First-principles data

## cubic double perovskite TaYbBa2O6
PBE results
atomic volume: 15 Å3/atom
experiment: volume = 14.77 Å³/atom (diffraction)

## rutile MgF2 in P42/mnm
r2SCAN+D3 results
atomic volume: 11 Å3/atom
experiment: volume = 10.88 Å³/atom (diffraction)